## MgSi (P-1), Zn substituting for Mg (site 2 of 3), 1 in 18
PET-OMat-S (machine-learned potential) results
substitution energy E_sub: 0.74 eV

## ZrSi5N8 (I-4), neutral Si vacancy (site 1 of 2), 28-atom cell
GFN1-xTB (tight binding) results
remark: doubtful
theoretical largest eigenvalue gap in the neighborhood of the Fermi level: 0.334 eV

## CsCl-type CoAl
DFT-PBEsol results
a-axis lattice constant: 2.823 Å
measured: a = 2.88 Å (β, B2, CsCl type, phase in Co-Al-W alloys)

## hexagonal close-packed Ir
rSCAN results
theoretical E_g: 0.00 eV
measured: Ir (fcc, Fm-3m): band gap 0 eV (a metal, no gap)

## GeSe2 (P-3m1), atomically thin sheet, 4L
r2SCAN+D3(BJ) results
remark: doubtful: so small a gap may close between the k-points
theoretical E_g: 0.07 eV
measured: bulk GeSe2 (amorphous): optical gap 2.1 eV (298 K)

## alpha-SnO (P4/nmm)
DFT-PBEsol results
average DOS within approximately ±0.4 eV of the Fermi level: 0.049 states/eV per atom

## BiSbSeTe2, substitutional titanium on the bismuth site (Ti_Bi) in a sheet, on 1 of 4 sublattice sites
DFT (LDA) results
remark: doubtful: the moment doesn't fit the electron count, so bands are partly filled on this k-mesh
theoretical largest eigenvalue gap in the neighborhood of the Fermi level: 0.615 eV
theoretical occupied-unoccupied gap: 0.000 eV

## ordered Ge0.5Si0.5CrTe3 (R3)
DFT-r2SCAN results
m_h* (harmonic average over directions): 0.524 m_e
maximum site-projected spin moment: 2.999 Bohr magnetons

## face-centered cubic Rh, (111) surface, 4.4 Å slab
vdW-DF-C09 results
remark: doubtful
average DOS within approximately ±0.2 eV of the Fermi level: 1.866 states/eV per atom

## LaYO3 (P3m1)
HSE06@PBE results
theoretical smallest valence-to-conduction band gap at the same k-point: 6.314 eV

## chalcopyrite CuGaSe2 (I-42d), substitutional nickel on the copper site (Ni_Cu), on 1 of 8 sublattice sites
DFT-PBEsol results
total spin moment m_s of the cell: 0.968 Bohr magnetons
maximum site-projected spin moment: 0.596 Bohr magnetons

## ordered HgSe0.4Te0.6 (Imm2), (100) surface, 9.2 Å slab
revPBE+D3 results
theoretical smallest valence-to-conduction band gap at the same k-point: 1.016 eV

## 1T-PtSSe, atomically thin sheet, 3L
DFT (LDA) results
remark: doubtful
average DOS within approximately ±0.2 eV of the Fermi level: 0.147 states/eV per atom

## Zr3CN (R32), neutral oxygen interstitial defect (O_i), 30-atom host supercell
DFT-PBEsol results
average DOS within approximately ±0.4 eV of the Fermi level: 0.495 states/eV per atom

## cubic diamond (C), nitrogen at a substitutional site (N_C), on 1 of 54 sublattice sites
DFT-PBEsol results
theoretical largest eigenvalue gap in the neighborhood of the Fermi level: 3.139 eV
theoretical occupied-unoccupied gap: 0.000 eV
measured: undoped C (diamond, Fd-3m): band gap 5.5 eV (bulk)

## Cs2HfF6 (P-3), neutral fluorine vacancy (V_F), 27-atom host supercell
HSE06@PBE results
theoretical largest eigenvalue gap in the neighborhood of the Fermi level: 7.120 eV
theoretical occupied-unoccupied gap: 1.719 eV
total spin moment m_s of the cell: 1 Bohr magnetons
maximum site-projected spin moment: 0.210 Bohr magnetons

## ordered Al0.5Ga0.5As (P4/mmm)
DFT-PBE results
mean atomic volume: 19.2 Å3/atom

## ordered SnSe1.25S0.75 (Cm), atomically thin sheet, 1 ML
DFT (LDA) results
remark: doubtful
electron affinity χ: 5.54 eV

## rock-salt MgS
LDA (VWN) results
theoretical E_g: 2.54 eV

## ordered Cd0.8Hg0.2Te (Imm2)
DFT-PBE results
theoretical smallest valence-to-conduction band gap at the same k-point: 0.400 eV
measured: Cd0.8Hg0.2Te (alloy, F-43m): band gap 1.05 eV (300 K, optical transmission)

## LiMg2Pt (Fm-3m), (110) surface, 6.8 Å slab
DFT-r2SCAN results
average DOS within approximately ±0.2 eV of the Fermi level: 0.422 states/eV per atom

## ordered Ta0.25Nb0.75N (Cm), substitutional phosphorus on the nitrogen site (P_N) (next to 6 Nb), on 1 of 12 sublattice sites
DFT-PBEsol results
substitution energy E_sub: 2.81 eV

## ilmenite NiTiO3, (0001) surface, 18.4 Å slab
DFT-PBE results
average nearest-neighbor distance: 1.900 Å
slab thickness between the outermost nuclei: 16.27 Å
shortest interatomic distance: 1.795 Å

## MoSeTe (P-3m1), atomically thin sheet, 1 ML
DFT-r2SCAN results
remark: doubtful
electron affinity χ: 3.49 eV